Simulation summary

At the DFT (r2SCAN) level, a neutral Hf monovacancy in HfTa2C3 (P-3m1) (24-atom cell) shows an electronic DOS in a window of about ±0.4 eV centered on the Fermi energy of 0.236 states/eV per atom.

According to DFT (r2SCAN), W (Im-3m) has an electronic DOS in a window of about ±0.4 eV centered on the Fermi energy of 0.408 states/eV per atom, a Hill-averaged shear modulus G_H of 158.2 GPa, a polycrystalline Young's modulus (Hill) of 408.0 GPa, a C11 of 553.6 GPa, a C12 of 207.9 GPa and a C44 of 149.1 GPa. In the lab, it shows a shear modulus of 148 GPa (polycrystal, 293 K), a Young's modulus of 405 GPa (wire), a C11 of 522.4 GPa (single crystal, 300 K), a C12 of 198 GPa (bcc) and a C44 of 161 GPa (single crystal, 293 K).

At the PBE+D3(BJ) level, Bi substituting for Te (next to 3 Mo) in TaMoS2Te2 (P3m1) (12.5% Bi) (remark: doubtful) shows an electronic DOS in a window of about ±0.4 eV centered on the Fermi energy of 0.559 states/eV per atom.

At the DFT (r2SCAN) level, V2NbB2C (P-3m1) shows an electronic DOS in a window of about ±0.4 eV centered on the Fermi energy of 0.344 states/eV per atom and a mixing enthalpy with respect to P-3m1 V2NbC3 and P-3m1 V2NbB3 of 14.82 meV/atom.